First-principles data

SrAl2S4 [I422], (110) plane strained biaxially by +0.8% by DSH -> calculated smallest direct gap 5.920 eV
LiBaSeH [P4/nmm] by hybrid DFT (HSE06) -> calculated smallest direct gap 2.975 eV, hole mass (harmonic mean over directions) 0.524 m_e
Ca2HfS4 [I4/mmm] by hybrid DFT (HSE06) -> calculated smallest direct gap 1.106 eV
ordered YBr2I0.5Cl0.5 [Cm] by DD-r2SCANH -> calculated smallest direct gap 6.182 eV
SrGeF6 [Fm-3m] by PBEsol+D3(BJ) -> calculated smallest direct gap 6.193 eV
zinc-blende AlN, +1.5% strain along the [111] axis, no transverse cell relaxation by QSGW -> calculated smallest direct gap 6.619 eV [experimental value: AlN (F-43m): smallest direct gap 5.93 eV (film, spectroscopic ellipsometry)]
KLi2BiS4 [I-42m] by DFT (PBEsol) -> calculated smallest direct gap 0.881 eV
ordered Ga0.25Al0.75N [R3m], +2% (0001) biaxial strain, out-of-plane dimension fixed by DFT (r2SCAN) -> calculated smallest direct gap 3.455 eV [experimental value: Ga0.25Al0.75N (alloy, wurtzite, P63mc): band gap 5.25 eV (film, 300 K, deep-UV photoluminescence)]
Pb3Ge3S2Se2Te2 [Cm] by hybrid DFT (HSE06) -> calculated smallest direct gap 1.369 eV, hole mass (harmonic mean over directions) 0.294 m_e
LiO4Cl [I-42m] by MS2 -> calculated smallest direct gap 7.260 eV
ordered In0.5Ga0.5As [Cm], (001) plane strained biaxially by -0.75% by hybrid DFT (HSE06) -> calculated smallest direct gap 0.699 eV [experimental value: unstrained In0.5Ga0.5As (alloy, F-43m): band gap 0.81 eV]
Pb2HgS3 [C2/m] by hybrid DFT (HSE06) -> calculated smallest direct gap 1.752 eV